* B2 lithium auride: DFT-PBEsol (remark: without LO-TO splitting) highest optical phonon frequency at Γ 354 cm-1
* thorium monosilicide (P6$_3$/mmc), +1.5% uniaxial strain parallel to [0001]: DFT-PBEsol (remark: without LO-TO splitting) highest optical phonon frequency at Γ 264 cm-1
* boron nitride (Fmm2), +2.4% biaxial strain parallel to (010): GFN1-xTB (tight binding) (remark: without LO-TO splitting) highest optical phonon frequency at Γ 1118 cm-1 [observed: unstrained BN (hexagonal, AA' stacking, P63/mmc): highest zone-centre phonon = 1367 cm⁻¹ (infrared spectroscopy)]
* silica (P6$_2$22): non-SCC DFTB (tight binding) (remark: without LO-TO splitting) highest optical phonon frequency at Γ 1211 cm-1 [observed: SiO2 (rutile (stishovite), P42/mnm): highest zone-centre phonon = 967 cm⁻¹ (Raman scattering)]
* cubic strontium titanate, +1% uniaxial strain parallel to [001]: DFT (r2SCAN) (remark: without LO-TO splitting) highest optical phonon frequency at Γ 540 cm-1 [observed: unstrained SrTiO3 (cubic perovskite, Pm-3m): highest zone-centre phonon = 546 cm⁻¹ (earlier experimental reports)]
* ZrSSe, sheet: DFT-PBEsol (remark: without LO-TO splitting) highest optical phonon frequency at Γ 320 cm-1
* α-tin (Fd$\bar{3}$m): DFT (LDA) (remark: without LO-TO splitting) highest optical phonon frequency at Γ 194 cm-1 [observed: Sn (alpha-Sn, diamond structure, Fd-3m): highest zone-centre phonon = 197 cm⁻¹ (film, Raman spectroscopy)]
* LiC6 (P6/mmm), +1.5% biaxial strain in the (0001) plane: DFT-PBEsol (remark: without LO-TO splitting) highest optical phonon frequency at Γ 1330 cm-1 [observed: unstrained LiC6 (P6/mmm): highest zone-centre phonon = 1595 cm⁻¹ (Raman)]
* VNbSi$_2$ (R$\bar{3}$m): PET-OMat-S (machine-learned potential) (remark: without LO-TO splitting) highest optical phonon frequency at Γ 370 cm-1
* YZrNO$_2$ (Pmma): MACE-MPA-0 (machine-learned potential) (remark: without LO-TO splitting) highest optical phonon frequency at Γ 866 cm-1
* TiGe (Fm$\bar{3}$m): DFT-PBE (remark: without LO-TO splitting) highest optical phonon frequency at Γ 287 cm-1
* SbNbS$_4$ (P$\bar{6}$m2), -1% biaxial strain parallel to (0001): PBE+D3(BJ) (remark: without LO-TO splitting) highest optical phonon frequency at Γ 380 cm-1
* AgInAsCl (P3m1), +2% biaxial strain parallel to (0001): DFT (r2SCAN) (remark: without LO-TO splitting) highest optical phonon frequency at Γ 225 cm-1
* rock-salt TaC (Fm-3m): rSCAN (remark: without LO-TO splitting) highest optical phonon frequency at Γ 549 cm-1
* Fe$_2$PtCo (Pmmm): EAM (force field) (remark: without LO-TO splitting) highest optical phonon frequency at Γ 281 cm-1
* ReSSe (P$\bar{3}$m1): PBE+D3(BJ) (remark: without LO-TO splitting) highest optical phonon frequency at Γ 377 cm-1
* NbSiC$_2$ (R3m): PET-OMAD-S (machine-learned potential) (remark: without LO-TO splitting) highest optical phonon frequency at Γ 720 cm-1
* GaB$_3$PSb$_2$As (Pm): PET-OMat-S (machine-learned potential) (remark: without LO-TO splitting) highest optical phonon frequency at Γ 619 cm-1
* AlBNAs (Pmm2): PET-OMat-S (machine-learned potential) (remark: without LO-TO splitting) highest optical phonon frequency at Γ 899 cm-1
* GeSi2 (Imm2), +1.6% biaxial strain in the (001) plane: GFN1-xTB (tight binding) (remark: without LO-TO splitting) highest optical phonon frequency at Γ 420 cm-1
* GaAl$_2$As$_3$ (P3m1), -1.2% biaxial strain parallel to (0001): DFT-PBEsol (remark: without LO-TO splitting) highest optical phonon frequency at Γ 374 cm-1
* cubic calcium titanate, P = 6 GPa: DFT (LDA) (remark: without LO-TO splitting) highest optical phonon frequency at Γ 666 cm-1
* lanthanum hexaboride (Pm$\bar{3}$m): DFT-PBEsol (remark: without LO-TO splitting) highest optical phonon frequency at Γ 1288 cm-1 [observed: highest zone-centre phonon = 1258 cm⁻¹ (A1g, highest Raman-active mode, Raman scattering)]
* H$_2$CdO$_2$ (P$\bar{3}$m1), -0.5% uniaxial strain parallel to [0001]: MACE-MPA-0+D3(BJ) (machine-learned potential) (remark: without LO-TO splitting) highest optical phonon frequency at Γ 3713 cm-1 [observed: unstrained H2CdO2 (P-3m1): highest zone-centre phonon = 3607 cm⁻¹ (powder, infrared absorption)]
* KMgAs (P4/nmm): DFT-PBE (remark: without LO-TO splitting) highest optical phonon frequency at Γ 290 cm-1
* CsScHf$_2$O$_6$ (P4/mmm): DFT-PBE (remark: without LO-TO splitting) highest optical phonon frequency at Γ 838 cm-1
* zinc-blende aluminum arsenide, -1.5% uniaxial strain parallel to [111]: MACE-MPA-0 (machine-learned potential) (remark: without LO-TO splitting) highest optical phonon frequency at Γ 335 cm-1 [observed: unstrained AlAs (zinc blende, F-43m): highest zone-centre phonon = 363 cm⁻¹ (Raman)]
* alpha-Ti (P63/mmc), +1.5% biaxial strain in the (0001) plane: DFT (LDA) (remark: without LO-TO splitting) highest optical phonon frequency at Γ 219 cm-1
* LaYRh$_6$Sn$_4$ (P6/mmm): PET-OMat-S (machine-learned potential) (remark: without LO-TO splitting) highest optical phonon frequency at Γ 271 cm-1
* FeCoNi$_2$ (C2/m): MEAM (force field) (remark: without LO-TO splitting) highest optical phonon frequency at Γ 303 cm-1
* Rb$_4$SeS$_4$ (P$\bar{4}$3m): MACE-MPA-0 (machine-learned potential) (remark: without LO-TO splitting) highest optical phonon frequency at Γ 299 cm-1
* Cd7HgS8 (Cm): SevenNet-0 (machine-learned potential) (remark: without LO-TO splitting) highest optical phonon frequency at Γ 276 cm-1